Simulation summary

## monoclinic Ge3Si8C (space group Cm)
PET-OMAD-S (machine-learned potential) results
remark: without LO-TO splitting
ω_max(Γ): 636 cm-1

## rhombohedral InAl2BAs4 (space group R3m)
LDA results
remark: without LO-TO splitting
ω_max(Γ): 630 cm-1

## cubic Rb2TaNbO6 (space group Fm-3m)
PBEsol results
remark: without LO-TO splitting
ω_max(Γ): 851 cm-1

## Sn3GeSe8 (space group P2/m)
MACE-MPA-0+D3(BJ) (machine-learned potential) results
remark: without LO-TO splitting
ω_max(Γ): 221 cm-1

## tetragonal ScInN2 (space group P4/mmm)
PBE results
remark: without LO-TO splitting
ω_max(Γ): 492 cm-1

## WC-type molybdenum monocarbide
PBE results
remark: without LO-TO splitting
ω_max(Γ): 591 cm-1

## rhombohedral GaVCGe (space group R3m)
PET-OMat-S (machine-learned potential) results
remark: without LO-TO splitting
ω_max(Γ): 750 cm-1

## Ba3ZrSn2O9 (space group P-3m1)
MACE-MPA-0 (machine-learned potential) results
remark: without LO-TO splitting
ω_max(Γ): 711 cm-1

## orthorhombic SnGe2O6 (space group C222)
MACE-MPA-0 (machine-learned potential) results
remark: without LO-TO splitting
ω_max(Γ): 906 cm-1

## tetragonal CaPbHf2O6 (space group P4/mmm)
SevenNet-0 (machine-learned potential) results
remark: without LO-TO splitting
ω_max(Γ): 794 cm-1

## orthorhombic GeSiO4 (space group Cmmm), +2% uniaxial strain along [010]
PBEsol results
remark: without LO-TO splitting
ω_max(Γ): 851 cm-1

## cesium hexaiodostannate(IV) double perovskite, +2% uniaxial strain along [001]
PBE results
remark: without LO-TO splitting
ω_max(Γ): 152 cm-1

## cubic tungstic oxide, -0.5% uniaxial strain along [110]
PET-OMAD-S (machine-learned potential) results
remark: without LO-TO splitting
ω_max(Γ): 590 cm-1

## Ru2WVO8 (space group Cmmm)
SevenNet-l3i5 (machine-learned potential) results
remark: without LO-TO splitting
ω_max(Γ): 757 cm-1

## NiCu7 (space group Cmmm)
GFN1-xTB (tight binding) results
remark: without LO-TO splitting
ω_max(Γ): 159 cm-1

## tetragonal mercury thioindate (space group P-42m)
PBE results
remark: without LO-TO splitting
ω_max(Γ): 301 cm-1

## tetragonal Zn4SSeTe2 (space group P-42m)
PET-OMat-S+D3(BJ) (machine-learned potential) results
remark: without LO-TO splitting
ω_max(Γ): 265 cm-1

## tetragonal Pb3ZrHf2O9 (space group P4/mmm)
PBEsol results
remark: without LO-TO splitting
ω_max(Γ): 752 cm-1

## rhombohedral InGaO3 (space group R3c), +1.6% uniaxial strain along [11-20]
PBEsol results
remark: without LO-TO splitting
ω_max(Γ): 626 cm-1

## cubic NaSn3 (space group Pm-3m), -1.2% uniaxial strain along [001]
MACE-MPA-0 (machine-learned potential) results
remark: without LO-TO splitting
ω_max(Γ): 153 cm-1

## trigonal zirconium(IV) selenide (space group P-3m1)
LDA results
remark: without LO-TO splitting
ω_max(Γ): 251 cm-1

## open-framework Si (Si24) (space group Cmcm), -2.25% biaxial strain in the (001) plane, other dimensions held
SCC-DFTB (tight binding) results
remark: without LO-TO splitting
ω_max(Γ): 549 cm-1
measured: unstrained Si (Fd-3m): highest zone-centre phonon = 520.9 cm⁻¹ (Raman)

## hexagonal Cu7Al2Ga2 (space group P-6m2)
MACE-MPA-0 (machine-learned potential) results
remark: without LO-TO splitting
ω_max(Γ): 334 cm-1

## cubic dimagnesium plumbide (space group Fm-3m), -0.75% biaxial strain in the (001) plane
EAM (force field) results
remark: without LO-TO splitting
ω_max(Γ): 160 cm-1